In2Sc5N7 (space group C2/m) by PET-MAD-S 1.6+D3(BJ) (machine-learned potential) -> elastic Debye temperature 715.0 K
ZrSnS4 (space group P2/m) by PBE+D3(BJ) -> formation energy -1.0 eV/atom
GaCCl (space group P-3m1), neutral native Ga interstitial (Ga_{i}), pure-element reservoirs, 24-atom supercell by PET-MAD-S 1.6 (machine-learned potential) (remark: doubtful: it includes the strain energy of another functional's geometry) -> formation energy 0.4 eV
WMoN2 (space group P3m1), neutral C interstitial, 32-atom cell, from the pure elements by PET-MAD-S 1.6 (machine-learned potential) -> formation energy 7.8 eV
In2Sb2Te5Se, free-standing 2D crystal by PBEsol (remark: doubtful) -> ionization potential 4.8 eV
chalcopyrite silver indium selenide by PBE+D3(BJ) (remark: doubtful: the k-points may have missed a band edge, or a crossing of bands) -> theoretical gap between filled and empty levels 0.032 eV
TaSiC2 (space group P6_3mc) by PBEsol -> lattice constant a 3.191 Å, lattice constant c 11.05 Å, density 7.944 g/cm³, mean distance to the nearest neighbour 1.957 Å, shortest distance between two atoms 1.925 Å
Nb4C2PS(11-20) slab (space group P-6m2), film thickness 8.3 Å by PET-OMAD-S (machine-learned potential) -> surface energy 2.3 J/m2
TaNb2WO8(010) slab (space group Cmm2), film thickness 7.0 Å by PBEsol -> density of states within about 0.2 eV of the Fermi level 0.510 states/eV per atom
TiNbCo4 (space group F-43m), neutral Ti-on-Co antisite (Ti_{Co}), pure-element reservoirs, 24-atom supercell by PBEsol -> formation energy 0.0 eV
PtSn4(001) slab (space group Ccce), film thickness 12.8 Å by PBE -> work function 4.2 eV [experiment: PtSn4 (orthorhombic PtSn4, Ccce): work function = 4.7 eV (film, (010) face, photoemission secondary electron cut-off)]
YInAl10N12 (space group P-1) by LAK -> electron effective mass 0.60 m_e
Al2PAs (space group C2) by PBE -> volume 22 Å³/atom
GaVC2(11-20) slab (space group R3m), film thickness 8.2 Å by PBEsol -> electron affinity 4.0 eV
Ta2WTiSi4 (space group Pmm2), Sc substituting for Ta (next to 6 Si, 2 Ta and 4 W), 1 in 8 by PBE -> density of states within about 0.4 eV of the Fermi level 0.484 states/eV per atom
dhcp aluminum(0001) slab, film thickness 4.7 Å by PET-OMAD-S (machine-learned potential) -> surface energy 0.9 J/m2 [experiment: Al (fcc, Fm-3m): mean surface energy = 1.14 J/m²]
arsenopyrite-type RuSbTe(001) slab, film thickness 6.1 Å by PBEsol -> ionization potential 4.7 eV
Fe7Ru (space group P-6m2), neutral vacancy on the Fe sublattice (V_{Fe}) (site 3 of 3), 24 atoms/cell by r²SCAN (remark: doubtful: the cells may be in different spin or electronic states, so their differences needn't come from the stated change) -> density of states within about 0.4 eV of the Fermi level 1.021 states/eV per atom
Zn2SO (space group P-4m2) by AM05 -> bulk modulus 100 GPa
RbLiF2(001) slab (space group C2/c), film thickness 7.7 Å by PBE (remark: doubtful: it includes the strain energy of another functional's geometry) -> surface energy 0.5 J/m2
BiSbI6 (space group R3), free-standing 2D crystal, 2 layers thick by PBE+D3(BJ) -> cleavage energy 0.2 J/m2
alpha-tantalum(110) slab, film thickness 11.6 Å by MACE-MPA-0 (machine-learned potential) -> surface energy 2.2 J/m2 [experiment: Ta (Im-3m): mean surface energy = 2.5 J/m² (at the melting point)]
ferroelectric lithium tantalate by PBEsol (remark: doubtful: it includes the strain energy of another functional's geometry) -> formation energy -2.7 eV/atom [experiment: formation enthalpy = -1419.2 kJ/mol (hexagonal, 298 K)]
titanium dioxide (space group P4_2/nmc) by PBE -> volume 10 Å³/atom [experiment: TiO2 (P42/mnm): volume = 10.41 Å³/atom (diffraction)]